Task: estimate the AM05 result for Cr$_2$GaN in R3m, rhombohedral (FM spin arrangement).
Answer: total magnetic moment per atom 0.1 μB per atom

Q: What does PET-MAD-S 1.6+D3(BJ) (machine-learned potential) give for CuAl$_2$PS$_2$ in I-4m2, tetragonal?
A: The V/N is 19 Å3/atom.

Task: estimate the PET-OMAD-S (machine-learned potential) result for PbZn$_3$Se$_3$Te in Imm2, orthorhombic.
Answer: V/N 26 Å3/atom

Task: estimate the PET-MAD-S 1.6 (machine-learned potential) result for CdHgZn$_2$S$_4$ in I-42m, tetragonal.
Answer: min. optical phonon freq. at Γ (imag. as negative) 44.33 cm⁻¹

Task: estimate the PET-OMAD-S (machine-learned potential) result for Cu2ZnGeTe4 in I-42m (+1% biaxial strain in the (110) plane).
Answer: V/N 27 Å3/atom

Task: estimate the DFT (LDA) result for Ag$_2$YAsO$_4$ in P2/m, monoclinic (cell parameters taken from Na$_2$YAsO$_4$).
Answer: mean density of states in a window of roughly ±0.2 eV centred on E$_F$ 0.043 states/eV per atom

Task: estimate the EAM (force field) result for Fe$_7$Ni in Pmmm, orthorhombic.
Answer: incompressibility 192 GPa

Task: estimate the r2SCAN+D3(BJ) result for C$_4$OS$_5$ in Pc, monoclinic.
Answer: V/N 18 Å3/atom
Measurements on it find a volume of 18.66 Å³/atom (294 K, diffraction).

Q: What does PET-OMat-S (machine-learned potential) give for CsY$_2$TlTe$_4$ in P-6m2, hexagonal ((0001) biaxial strain, ε = -1.2%)?
A: The strain-induced change in total energy is 1.859 meV atom⁻¹ and the avg. in-plane stress (+ = tension) is -0.669 GPa.

Task: estimate the WC result for BeCu2PbTe4 in I-4 (remark: doubtful: it includes the strain energy of another functional's geometry).
Answer: formation energy per atom -0.1 eV per atom

Q: What does r2SCAN+D3(BJ) give for C$_{26}$H$_{16}$Se$_2$ in P2/c, monoclinic?
A: The electron band mass is 2.25 m_0.

Q: What does DFT (r2SCAN) give for CoPt$_2$Ni$_9$ in P-3m1, trigonal ((0001) biaxial strain, ε = -0.5%)?
A: The V/N is 11 Å3/atom.